Computed values

With r²SCAN, we obtain for B11 TiAg in P4/nmm an enthalpy of formation of -0.06 eV/atom. In experiments on it, the formation enthalpy is -3.199 kJ/mol (powder, direct synthesis calorimetry).
With r²SCAN, we obtain for ZnCu₂Ni in P4/mmm a line resistivity at 8 nm linewidth and 300 K (square cross-section, r2SCAN) of 16.0 μΩ-cm.
Calculations on perovskite calcium stannate with r2SCAN, of the electrons alone, at long wavelengths yield a birefringence Δn of 0.012 and a refractive index (RI) of 1.984.
Calculations on TbKSe₄ in P4/nbm with r²SCAN yield a ρ of 5.25 g/cm3 and a formation energy with respect to competing phases of 10 meV atom⁻¹.
Calculations on RhGdTe in F4̄3m with HSE06 yield a theoretical VBM–CBM gap of 0.79 eV.
Calculations on TaBa₂O₄ in I4/mmm (temperature: 300) with self-consistent phonons (a learned potential corrected by r2SCAN, on DFT's structure as the potential relaxed it when warm) yield a static frequency of the softest supercell mode at 300 K from SCPH with an r2SCAN-corrected MLIP of 27 1/cm, a static frequency of the softest cell-doubling mode at 300 K (SCPH, r2SCAN-corrected potential) of 42 1/cm, a static SCPH frequency of the lowest zone-center optical mode at 300 K using an r2SCAN-corrected MLIP of 90 1/cm, an anharmonicity score σ^A with quantum zero-point fluctuations at 300 K from SCPH using an r2SCAN-corrected machine-learned potential of 0.23, a SCPH volume V at T = 300 K with an interatomic potential corrected to the r2SCAN level of 16.17 Å3/atom and a SCPH phonon free energy at 300 K using a machine-learned potential corrected to r2SCAN of 7.6 meV atom⁻¹.
With r²SCAN, we obtain for Ru₄Ca₃Ge₄ in I4̄3m a magnetic moment per atom of 0.00 μ_B/atom.
Calculations on Mg2VRh5B2 in P4/mbm with r2SCAN, quasi-harmonic to first order yield an average linear CTE at 300 K (r2SCAN) of 9.0 10⁻⁶/K, a r2SCAN average linear TEC in the range 300–1000 K of 10.0 10⁻⁶/K, a Grüneisen γ (300 K, r²SCAN) of 1.88 and a (∂P/∂T)_V at 300 K (r2SCAN) of 5.36 MPa/K.
With HSE06, we obtain for RbPaO3 in Pm-3m a theoretical VBM–CBM gap of 4.97 eV.
With r²SCAN, we obtain for ErScB₂O₆ in R3̄ a compression modulus of 167 GPa.
Calculations on ZnLuCsTe₃ in Cmcm with strained cells' stresses (r2SCAN+rVV10) yield a P-wave modulus (AMSET input) of 45 GPa.
Calculations on C14 Laves phase CaLi₂ in P6₃/mmc with vdW-DF-cx yield a magnetic moment per atom of 0.00 μ_B/atom.
Calculations on In₂Ba₄N in I4₁/amd with r²SCAN yield an enthalpy of formation of -0.58 eV/atom.
With HSE06, we obtain for SrGeTeO₆ in P312 (temperature: 300) a κL along the highest-κL direction (BTE, HSE06, 300 K) of 12.48 W/m-K, a direction-averaged LTC in the isotopically pure limit at 300 K (phonon BTE at the HSE06 level) of 10.34 W/m-K, a four-phonon scattering fraction for heat-carrying phonons at 300 K (BTE, HSE06) of 4.9 %, a phonon mean free path at 50% cumulative lattice thermal conductivity at 300 K (BTE, HSE06) of 36.7 nm, a κL along a at 300 K (HSE06, BTE) of 12.48 W/m-K and a κph,b (300 K, HSE06 BTE) of 12.48 W/m-K.
With r²SCAN, we obtain for MoHfP in P6̄2m a magnetic moment per atom of 0.00 μ_B/atom.
Calculations on CoPd2F9 in P321 with r²SCAN yield a mean atomic volume of 13.3 Å3/atom.
With r²SCAN, we obtain for a (100) slab of Ga₃Co₄V in I4/mmm a surface formation energy of 1.91 J/m^2.
With r2SCAN+rVV10, we obtain for Sr5Mo2N7 in P-1 an enthalpy of formation of -1.16 eV/atom.
Calculations on VMnO₄ in Cmcm with HSE06 yield a maximum local magnetic moment of 3.35 Bohr magnetons, a spontaneous magnetization of 0.00 T and an energy change from FM to the most stable non-FM ordering of -46 meV per magnetic atom.
With HSE06, we obtain for Bi₂CaTe₄ in R3̄m a theoretical direct gap Eg^dir of 1.08 eV.
Calculations on Rb₂Te₃ in Pnma with r2SCAN+rVV10 yield an enthalpy of formation of -0.87 eV/atom.
With optB86b-vdW, we obtain for Pd3Te4 in R-3m a magnetic moment per atom of 0.00 μ_B/atom.
Calculations on Sc4Ag3Ga in P4/mmm with r²SCAN yield a ρ of 6.07 g/cm3, a formation energy with respect to competing phases of 18 meV atom⁻¹, a cohesive energy of the solid of 3.81 eV/atom and a D(EF) of 0.69 per eV per atom.
With r²SCAN, we obtain for IrNiZr in P6₃/mmc a ρ of 12.66 g/cm3, a formation energy with respect to competing phases of -11 meV atom⁻¹, a cohesive energy of the solid of 6.53 eV/atom and a D(EF) of 0.53 per eV per atom.
Calculations on scheelite-type calcium selenate with HSE06 yield a κL along a at 300 K (HSE06, BTE) of 3.64 W/m-K, a κph,b (300 K, HSE06 BTE) of 3.64 W/m-K, a c-axis κl at T = 300 K obtained by solving the BTE at the HSE06 level of 2.50 W/m-K, a phonon mean free path at 50% cumulative lattice thermal conductivity at 300 K (BTE, HSE06) of 8.6 nm, a direction-averaged LTC in the isotopically pure limit at 300 K (phonon BTE at the HSE06 level) of 3.30 W/m-K and a four-phonon scattering fraction for heat-carrying phonons at 300 K (BTE, HSE06) of 6.7 %.
With r²SCAN, we obtain for a (107) slab of La₂BaO₂ in I4/mmm a surface formation energy of 0.49 J/m^2.
Calculations on ReSc₂Si₂ in C2/m with r²SCAN yield an enthalpy of formation of -0.73 eV/atom.
With Boltzmann equation in r2SCAN, we obtain for cadmium metagermanate ilmenite in R3̄ a fractional contribution of intermode tunnelling to κph at T = 300 K from the phonon Boltzmann equation in r2SCAN of 3.49 %, a r2SCAN+rVV10 anisotropy ratio (max/min) of the lattice thermal conductivity at 300 K of 1.31, a lowest directional κL at 300 K (r2SCAN+vdW) of 7.31 W/m-K, a r2SCAN+vdW average phonon linewidth-to-frequency ratio at 300 K of 1.8 % and a directionally averaged κL at 300 K (r2SCAN, with vdW corrections for layers and chains) of 8.83 W/m-K.
With r2SCAN+rVV10, we obtain for In2GeTe in I-42d a max. principal κL (300 K, BTE, r2SCAN) of 5.65 W/m-K.
Calculations on a (100) slab of CoSmSrO₄ in I4mm (NSP calculation) with r²SCAN yield a surface formation energy of 1.46 J/m^2.
Calculations on CdSiN₂ in Pna2₁ with r²SCAN yield a max. principal κL (300 K, BTE, r2SCAN) of 28.55 W/m-K.
Calculations on SnTi₃O₈ in Immm with HSE06 yield an enthalpy of formation of -2.78 eV/atom.